When zinc-blende CdSe (F-43m) (-3% biaxial strain in the (110) plane) is calculated with r2SCAN-L, the volume is 28.5 Å³ per atom. In experiments on unstrained CdSe (P63mc), the volume is 28.05 Å³/atom (diffraction).

When Hf2PdAu (Fm-3m) is calculated with HSE12s, the volume is 19.0 Å³ per atom.

When rhombohedral La2PtS (R-3m, rhombohedral) is calculated with rev-vdW-DF2, the volume is 27.2 Å³ per atom.

We ran r2SCAN on rhombohedral Na2CaGeCl6 (R3, rhombohedral) and found that its volume is 25.7 Å³ per atom.

We ran r2SCAN on orthorhombic LaZr3N4 (Cmmm, orthorhombic) and found that its volume is 13.4 Å³ per atom.

When MgLa2 (Cmcm) (-1% biaxial strain in the (001) plane) is calculated with PBEsol, the volume is 31.1 Å³ per atom.

We ran r2SCAN on monoclinic MgCdHgSnO4 (Cm, monoclinic) and found that its volume is 14.9 Å³ per atom.

When rhombohedral SrMoF6 (R-3, rhombohedral) is calculated with PET-OMat-S (machine-learned potential), the volume is 21.6 Å³ per atom.